Simulation summary

When fcc titanium is calculated with LAK, the DOS within ~0.4 eV of E_F is 1.484 states/eV per atom.

We ran PET-OMAD-S (machine-learned potential) on inverse perovskite Lu₃InN (remark: without LO-TO splitting) and found that its top zone-centre optical mode is 402 cm^-1.

When Nb₂VB₆ in R-3m, no. 166 is calculated with LDA (VWN), the computed E_gap is 0.00 eV.

We ran PBEsol on PdMgF₆ in R-3, no. 148 and found that its bulk modulus B is 35 GPa.

When B2NP in P3m1 (at 1.5 GPa) is calculated with HSE06, the computed minimum direct band gap is 1.940 eV.

When ordered Sc₀.₅Ga₀.₅N in R-3m, no. 166 is calculated with r2SCAN+rVV10, the volume per atom is 10.4 Å3/atom.

When YC2 in P6/mmm (on the lattice of YB2) is calculated with r2SCAN+SOC, the ρ_0λ along c is 12.63 10⁻¹⁶ Ω m².

We ran WC on C54-titanium disilicide (under an applied pressure of 4 GPa) and found that its DOS within ~0.2 eV of E_F is 0.360 states/eV per atom.

We ran PBEsol on NaNO2 in Imm2 (+0.5% biaxial strain in the (010) plane) and found that its lowest zone-center optical phonon frequency (negative if imaginary) is 127.8 cm^-1.

In the lab, unstrained MoP (P-6m2) shows a band gap of 0 eV (a metal, no gap). We ran vdW-DF on MoP (molybdenum monophosphide) in P-6m2, no. 187 ((10-10) in-plane biaxial strain of +3%) and found that its computed E_gap is 0.00 eV.

When Au2BiSn in P-6m2 is calculated with PBE (remark: doubtful), the mean carrier speed at the Fermi energy is 7.643 10⁵ m/s.

We ran PBEsol on TiCuAl₂ in R3m, no. 160 and found that its volume per atom is 14.9 Å3/atom.

When D022 TiAl3 in I4/mmm (+1.5% biaxial strain in the (001) plane, other dimensions held) is calculated with PBE, the DOS within ~0.2 eV of E_F is 0.466 states/eV per atom, the mean carrier speed at the Fermi energy is 4.383 10⁵ m/s, the strain energy is 6.250 meV atom⁻¹ and the direction-averaged in-plane stress σ_ip (positive for tension) is 3.865 GPa.

We ran PBEsol on wurtzite HgS in P63mc and found that its Voigt–Reuss–Hill shear modulus is 15.68 GPa, its Young's modulus E in the Hill approximation is 43.26 GPa, its stiffness matrix element C11 is 82.42 GPa, its stiffness matrix element C12 is 52.66 GPa, its stiffness matrix element C13 is 43.65 GPa and its stiffness matrix element C33 is 92.52 GPa.

We ran r2SCAN on delafossite PtCoO₂ ((0001) in-plane biaxial strain of +1.5%) and found that its volume per atom is 10.5 Å3/atom.

When IrCuGa₂ in P4/mmm, no. 123 is calculated with PBEsol, the DOS within ~0.2 eV of E_F is 0.372 states/eV per atom, the mean carrier speed at the Fermi energy is 4.465 10⁵ m/s, the orientationally averaged unscreened plasma frequency is 4.808 eV, the intraband plasma frequency ω_p (E ∥ ab) is 4.388 eV, the c-axis Drude plasma frequency is 5.554 eV and the ⟨ρλ⟩ (orientational average) is 13.78 10⁻¹⁶ Ω m².